First-principles data

LiIr2Zn2 in R-3m by r²SCAN+rVV10 → energy of formation -0.10 eV/atom
CaAuAs in F-43m, temperature: 300, doping: 20 by scattering in proportion to the density of states in r²SCAN with spin-orbit coupling → Seebeck coefficient with 10²⁰ electrons per cm³ at 300 K, with scattering in proportion to the density of states -57 μV/K, Seebeck coefficient with 10²⁰ holes per cm³ at 300 K, with scattering in proportion to the density of states 23 μV/K
Ba2PdP3 in P21/c by r²SCAN+rVV10, from the optical spectrum → plasma energy of the free electrons 1.83 eV
Cu2ZrSeS2 in Pmma by r²SCAN, averaged at 300 K → mean hole mass 0.46 mₑ
AlPaTiO6 in P312 by r2SCAN (remark: without LO-TO splitting) → top optical phonon 762 cm-1
LiCaP in Pnma by r²SCAN+rVV10 → static permittivity behind the polarons 16.1
Li4ScSeBr5 in C2/m by r2SCAN → static permittivity 14.6
Lu2NiPd in P4/mmm by r2SCAN → energy above competing phases 23 meV/atom, states at Fermi level 0.56 per eV per atom
Ac3GaBr3 in Pm-3m by phonons alone in r²SCAN, at 300 K → mean free path of electrons at 300 K in r2SCAN 12.1 nm
La3H7 in P-3m1 by r²SCAN+rVV10 → volume 13.3 Å³/atom
AuSb8 in P-1 by r2SCAN → volume 29.5 Å³/atom
LaIr3Ga2 in P6/mmm by r2SCAN → volume 18.0 Å³/atom
CsAu4 in Fmmm by r²SCAN, for the best-conducting or the mean polarisation → energy of the lowest plasmon for the best-conducting or the mean polarisation 4.97 eV
PdTiS2 in P3m1 by derived from perturbation theory for the dielectric response (r²SCAN) → largest principal refractive index 6.19, mean Born charge of Pd -1.79 e
Hf2PdH2 in I4/mmm, compare: mixture by PBE against the same mixture → energy in PBE above the mixture of its competing phases 33 meV per atom
NiCu3Be4 in Im-3m by r2SCAN → energy of formation -0.18 eV/atom
Ga2Si4O11 in P1 by r2SCAN (remark: without LO-TO splitting) → top optical phonon 1199 cm-1
SnS in P6_3mc by r²SCAN+rVV10 → lowest optical vibration at Γ 22 cm⁻¹, highest vibration at Γ, with the longitudinal shift 293 cm⁻¹
YIrH4 in C2/m by a learned potential, on a structure that the potential relaxed and DFT didn't → volume by a learned potential, on a structure that it relaxed and DFT didn't 9.15 Å³ per atom, formation energy by a learned potential, on a structure that it relaxed and DFT didn't -0.429 eV per atom, energy above rivals by a learned potential, on a structure that it relaxed and DFT didn't 143 meV per atom
ScAu2In in Fm-3m by r²SCAN, from the optical spectrum → plasma energy of the free electrons 6.13 eV
BaMgPb in P4/nmm by r²SCAN+rVV10 → energy of formation -0.65 eV/atom
LaRuSi2 in Cmcm by r2SCAN → density 6.33 g/cm³, cohesive energy 5.64 eV/atom, states at Fermi level 0.679 per eV per atom
Ga(NH3)H3 in Cmc2_1 by HSE06+D3 → computed band gap 5.62 eV
CsRhS2 in R3m by PBE → volume 22.9 Å³/atom
monoclinic Ga2S3 in Cc by DD-RSH-CAM with spin-orbit coupling → computed band gap 3.52 eV; vs observed: band gap = 3.2 eV
KWO3 in Pm-3m by r²SCAN, from the Fermi surface → mean plasma frequency 5.34 eV
Ca3GeSe4 in Pmn2_1 by HSE06 → computed least direct gap 1.47 eV
ScOI in P4/nmm by r²SCAN+rVV10 → hole mass in the heaviest direction 7.18 mₑ, holes' distance to the next band at their edge 0.16 eV, electrons' least distance to the next band, among the states near their edge 0.00 eV, holes' least distance to the next band, among the states near their edge 0.00 eV, distance from the electrons' edge to the other spin's 0.00 eV, distance from the holes' edge to the other spin's 0.00 eV
TlAlTiO4 in Imm2 by r2SCAN → mean electron mass 0.63 m_e
wurtzite-derived Zn3MoN4 by r2SCAN → volume 12.1 Å³/atom; vs observed: volume = 12.33 Å³/atom (295 K, diffraction)
Li3Hg4 in I-43d by r²SCAN+rVV10 → volume 19.5 Å³/atom
molybdomenite (PbSeO3) by r2SCAN → net moment 0.00 μB/atom